DFT results

Si2BrF7 (space group P1) by rev-vdW-DF2 => E_f -2.9 eV/atom
NaMnVF6 (space group P-31c, #163) by PBE => volume per atom 13 A^3/atom
NiCu2Zn (space group P4/mmm) by PBE => net magnetization 0.0 Bohr magnetons per atom
Li2FeCrO4 (space group I-4m2, #119) by r2SCAN+U => net magnetization 0.0 Bohr magnetons per atom
Li8PtO6 (space group R-3, #148) by r2SCAN => E_f -1.8 eV/atom
FeMoO4Cl (space group P4/nmm, #129) by PBE => ρ_calc 3.18 g/cm^3, decomposition energy ΔEd (compound minus competing phases) -24 meV/atom, crystal binding energy relative to isolated atoms 5.18 eV/atom
EuIBr (space group P3m1) by r2SCAN+rVV10 => volume per atom 39 A^3/atom; vs experiment: EuIBr (Pnma): volume = 32.41 Å³/atom (293 K, diffraction)
Li5CoCl8 (space group Immm, #71), element: Co by PBEsol+U+V (U and V by linear response) => maximum atomic moment m_max within PBEsol+U+V 2.92 μ_B
Li2SiO3 (space group C2/c) by r2SCAN => ion-clamped dielectric constant (r²SCAN) 3.08
LaMg3 (space group Fm-3m, #225) by PBE => ρ_calc 3.32 g/cm^3, decomposition energy ΔEd (compound minus competing phases) -27 meV/atom, crystal binding energy relative to isolated atoms 2.32 eV/atom, D(EF) 0.54 per eV per atom
LaMo6S8 (space group R-3) by r2SCAN => volume per atom 19 A^3/atom
KAg3Te3 (space group Fmmm) by r2SCAN+rVV10 => net magnetization 0.0 Bohr magnetons per atom